DFT results

DFT (PBEsol) gives the (001) surface of cubic Pd (space group Fm-3m, cubic) (21.3 Å film) a DOS near E_F (about ±0.2 eV) of 2.175 states/eV per atom.
WC predicts that the (111) surface of AuCu3-type Ga3Lu (4.8 Å film) (remark: doubtful) has a DOS near E_F (about ±0.2 eV) of 0.596 states/eV per atom.
DFT (PBEsol) predicts that the (001) surface of TaMo2 (space group Cmcm) (11.2 Å film) has a surface formation energy of 3.10 J/m2.
PBE+SOC gives the (001) surface of B1 PbTe (19.7 Å film) a CBM depth below vacuum of 4.18 eV. Experimentally, PbTe (Fm-3m) has an electron affinity of 4.7 eV.
revPBE predicts that hexagonal MgN2Sn (space group P-6m2, hexagonal) (remark: doubtful) has a DOS near E_F (about ±0.4 eV) of 0.059 states/eV per atom.
r2SCAN+rVV10 gives a neutral Sn vacancy in NbSnS4 (space group P2/m) (24-atom cell, from the pure elements) (remark: doubtful: it includes the strain energy of another functional's geometry) a formation energy of 1.91 eV.
DFT (PBE) predicts that the (010) surface of monoclinic Al3As3GaP (space group Cm, monoclinic) (6.0 Å film) has a mean nearest-neighbour (NN) spacing of 2.418 Å, a height difference between the highest and lowest nuclei in the film of 4.528 Å and a shortest interatomic distance of 2.343 Å.
r2SCAN meta-GGA predicts that tetragonal Al3Rh (space group P4/mmm, tetragonal) has a DOS near E_F (about ±0.2 eV) of 0.358 states/eV per atom and a mean Fermi speed of 7.507 10⁵ m/s.
DFT (PBE) predicts that the (110) surface of cubic CdCu2Zr (space group Fm-3m, cubic) (4.5 Å film) has a DOS near E_F (about ±0.2 eV) of 0.850 states/eV per atom.
GFN1-xTB (tight binding) gives trigonal AsB6N3P2 (space group P31m, trigonal) a volume per atom of 9.2 Å3/atom.
DFT (PBE) gives the (111) surface of cubic FeIr3 (space group Pm-3m, cubic) (8.7 Å film) (remark: doubtful) a calculated band-gap energy of 0.00 eV.
r2SCAN meta-GGA predicts that a neutral O vacancy (site 1 of 3) in Sn3GeO8 (space group Cmmm) (24-atom cell, from the pure elements) (remark: doubtful: it includes the strain energy of another functional's geometry) has a formation energy of 4.52 eV.
DFT (PBE) gives monoclinic MgO4Sr (space group P2_1/c, monoclinic) a calculated band-gap energy of 2.75 eV.
HSEsol gives orthorhombic Br3Cl3Rb2Sn (space group Fmm2, orthorhombic) a calculated band-gap energy of 2.71 eV. In the lab, Br3Cl3Rb2Sn (alloy, Fm-3m) shows an optical gap of 3.14 eV (diffuse reflectance).
DFT (PBEsol) gives the (110) surface of InSb-I (11.5 Å film) a CBM depth below vacuum of 3.98 eV. As measured, it has an electron affinity of 4.59 eV (single crystal, (110) face, photoelectric threshold minus gap).
SevenNet-l3i5 (machine-learned potential) predicts that cubic Ca3Hf4O12Sn (space group Im-3, cubic) has a volume per atom of 13.3 Å3/atom.